Calculated properties

According to r²SCAN, Ni2ZnSi2 in C2/m has a formation energy of -0.25 eV/atom.
At the PBEsol+DMFT level, hexagonal BaCo2Ge in P63/mmc, hexagonal shows a largest lasting moment of a d shell in the paramagnet of 0.634 μB, a largest instantaneous moment of a d shell of 1.483 μB and a mass enhancement of the quasiparticles of 2.134.
According to DFT-LDA, trigonal WTiMoS6 in P3m1, trigonal (remark: doubtful: it includes the strain energy of another functional's geometry) has a formation energy of -1.23 eV/atom.
At the HSE level, Cd5SSeTe3 in Cm (+4.5% biaxial strain in the (001) plane, other dimensions held) (remark: doubtful: two programs disagree under PBEsol) shows an energy relative to the unstrained cell of 33.32 meV/atom.
At the r²SCAN level, orthorhombic Ag4Cl2IBr in Fmm2, orthorhombic shows a volume of 29.6 Å³/atom.
According to r²SCAN+D3(BJ), orthorhombic Os3O6Br5Cl in Fmm2, orthorhombic (-1% uniaxial strain along [100]) has a density of states within about 0.4 eV of the Fermi level of 0.657 states/eV per atom, an energy relative to the unstrained cell of 0.845 meV/atom and a uniaxial stress, positive in tension of -1.254 GPa.
According to PET-MAD-S 1.6 (machine-learned potential), orthorhombic In7Pb5 in Pmm2, orthorhombic (+0.75% biaxial strain in the (001) plane) has an energy relative to the unstrained cell of 0.175 meV/atom and a mean in-plane stress, positive in tension of 0.140 GPa.
At the r²SCAN level, K2CaCl4 in I4/mmm shows a formation energy of -2.41 eV/atom.
At the GGA-PBEsol level, tetragonal ruthenium dioxide in P42/mnm, tetragonal (remark: doubtful: two programs disagree under PBEsol) shows a reflectance at 589 nm of 43.05 %, an extinction coefficient at 589 nm of 1.406 and an extinction coefficient at 193 nm of 1.276.
According to DFT-LDA, hexagonal BaInP in P63/mmc, hexagonal has a density of states within about 0.2 eV of the Fermi level of 0.479 states/eV per atom, an elastic constant C11 of 54.36 GPa, an elastic constant C12 of 59.70 GPa, an elastic constant C13 of 24.74 GPa, an elastic constant C33 of 60.65 GPa and an elastic constant C44 of 28.89 GPa.
At the HSE level, tetragonal URuIn5 in P4/mmm, tetragonal (remark: not the ground state) shows a magnetic moment of 0.41 μB/atom.
According to GGA-PBEsol, trigonal Sr3ZrFeRuO9 in P3m1, trigonal has a volume of 12.0 Å³/atom.
At the r²SCAN level, rhombohedral Eu3HgSTe3 in R3m, rhombohedral (+3% biaxial strain in the (11-20) plane) shows a volume of 32.4 Å³/atom.
At the rVV10 level, triclinic C28H14Br2N4 in P-1, triclinic shows a shear modulus (Hill average) of 5.62 GPa, a Young's modulus (Hill average) of 14.99 GPa and a Poisson's ratio (Hill average) of 0.334.
At the DFT-LDA level, Zn4SbP3I4 in Cm (remark: doubtful: it includes the strain energy of another functional's geometry) shows a formation energy of -0.47 eV/atom.
According to SevenNet-0 (machine-learned potential), triclinic Ni2BrCl3 in P-1, triclinic (P-1 order with 43% unlike pairs) (remark: doubtful: it includes the strain energy of another functional's geometry) has a formation energy of -0.46 eV/atom.
At the GGA-PBE level, orthorhombic ScNiGe in Pnma, orthorhombic shows a lattice constant a of 6.478 Å, a lattice constant b of 4.098 Å and a lattice constant c of 7.082 Å. When ScNiGe (Pnma) is measured, a = 6.456 Å (Guinier powder X-ray diffraction, on the paper's own axes).
At the r²SCAN level, triclinic Cs2NaLi2Br5 in P-1, triclinic shows a hole mass (harmonic mean over directions) of 1.386 m_e and an energy relative to the C2/m order of 37.52 meV/atom.
According to GGA-PBEsol, monoclinic Ag2CuIn2 in C2/m, monoclinic has a volume of 18.1 Å³/atom.
At the GGA-PBEsol level, orthorhombic Ca4N2Se in Cmcm, orthorhombic (at 5 GPa) shows a calculated smallest direct gap of 1.105 eV.
According to HLE17, Pd2Fe3Co2 in Imm2 has a calculated band gap of 0.00 eV.
At the r²SCAN level, triclinic Sr10N4SeS3 in P1, triclinic shows a bulk modulus of 51 GPa.
At the SCAN0 level, tetragonal Sc5AgSe8 in I-4, tetragonal shows a calculated band gap of 2.32 eV.
At the SevenNet-0 (machine-learned potential) level, rhombohedral CoAgSn6 in R-3, rhombohedral shows a bulk modulus of 61 GPa.